First-principles data

1. Ca2Cu2AsSb [P-6m2], -2.4% biaxial strain in the (10-10) plane: MS-PBEl density of electronic states g(E) within roughly 0.2 eV on either side of the Fermi level 0.170 states/eV per atom, energy difference ΔE with respect to the unstrained lattice 11.10 meV per atom, direction-averaged in-plane stress σip (positive for tension) -3.256 GPa
2. GaTi [#123]: HSE06 (remark: doubtful) density of electronic states g(E) within roughly 0.2 eV on either side of the Fermi level 0.515 states/eV per atom
3. Na2TaBiO6 [R3], +1.6% biaxial strain in the (10-10) plane, other dimensions held: r2SCAN energy difference ΔE with respect to the unstrained lattice 6.190 meV per atom, direction-averaged in-plane stress σip (positive for tension) 4.825 GPa
4. AlCuTi2 [#123]: EAM (force field) (remark: doubtful: it relaxed to a cell whose proportions differ from the given one's by over 8%) volume 16.1 Å³/atom
5. CLiSc [#216]: LDA hole effective mass (harmonic mean over directions) 0.942 m_0
6. LaSc2In3N6 [P3m1]: DSH theoretical band gap Eg 1.60 eV
7. MoN2Ti2V [#44], -3% uniaxial strain along [001]: r2SCAN longest Ti–X distance (X = first-shell neighbor) 2.139 angstrom, average transverse strain 0.818 %
8. Bi3Cl4ScSe4 [#8]: MACE-MPA-0+D3(BJ) (machine-learned potential) K0 26 GPa
9. GeS2Se2Ti [#156]: r2SCAN theoretical band gap Eg 0.00 eV
10. LiO [P-62m], +3% uniaxial strain along [1-100]: optB88-vdW volume 8.6 Å³/atom; vs experiment: unstrained LiO (P63/mmc): volume = 8.47 Å³/atom (diffraction)
11. Al2CoMo [#123]: r2SCAN (remark: not the ground state; doubtful) heat of formation -0.17 eV atom⁻¹
12. TaGeAs [P3212]: HSE06 speed of sound (longitudinal, polycrystalline) 4.940 km/s, polycrystalline transverse sound velocity 2.746 km/s, Debye temperature from elastic constants 359.4 K
13. CGe3Sn2 [#8]: r²SCAN+SOC heat of formation 0.35 eV atom⁻¹
14. Rb3Cr3Se5S [Cm]: PBEsol (remark: doubtful) electron effective mass m* 0.42 m_0
15. AgBr2K3 [#139]: PBEsol volume 36.7 Å³/atom
16. ordered AlAs0.4Sb0.6 [#119], -2% biaxial strain in the (001) plane: PBEsol (remark: without LO-TO splitting) highest Γ-point phonon frequency 364 1/cm
17. AgAuBr2Cl2 [#2]: r²SCAN+D3(BJ) volume 26.0 Å³/atom
18. C6Ge5W [#21], at 12 GPa: r²SCAN+SOC density of electronic states g(E) within roughly 0.4 eV on either side of the Fermi level 0.307 states/eV per atom
19. BIn2NP2 [#8], -2.25% uniaxial strain along [001]: r2SCAN lowest ω_opt(Γ) (< 0 if imaginary) 79.49 1/cm
20. ordered Hf0.5Zr0.5N [#194]: PBEsol heat of formation -1.94 eV atom⁻¹
21. h-scandium nitride: HSE06 theoretical band gap Eg 1.47 eV; vs experiment: ScN (Fm-3m): band gap = 0.9 eV
22. Zr6HfAl [P-6m2], on the lattice of Ti6HfAl: HSE06 theoretical band gap Eg 0.00 eV
23. ordered Ge0.5Si5.5C [#160], -2.4% uniaxial strain along [0001], other dimensions held: SevenNet-0 (machine-learned potential) (remark: without LO-TO splitting) highest Γ-point phonon frequency 701 1/cm
24. titanium dioxide(B), +1.5% uniaxial strain along [001]: PBEsol theoretical lowest direct band-gap energy E_dir 2.991 eV; vs experiment: unstrained TiO2 (anatase, I41/amd): smallest direct gap = 3.5 eV